According to GGA-PBEsol, BaAg2BiAs (space group P4/nmm, tetragonal) has a volume of 25 Å³ per atom.

At the r²SCAN level, Pu2TaRh9 (space group P-3m1, trigonal) shows a volume of 15 Å³ per atom.

According to GGA-PBEsol, Mg3Y3RhAgZn (space group P-6, hexagonal) has a volume of 22 Å³ per atom.

According to r²SCAN, InAu3 (space group Fm-3m, cubic) has a volume of 18 Å³ per atom. Experiment gives InAu3 (Pmmn) a volume of 17.98 Å³/atom (diffraction).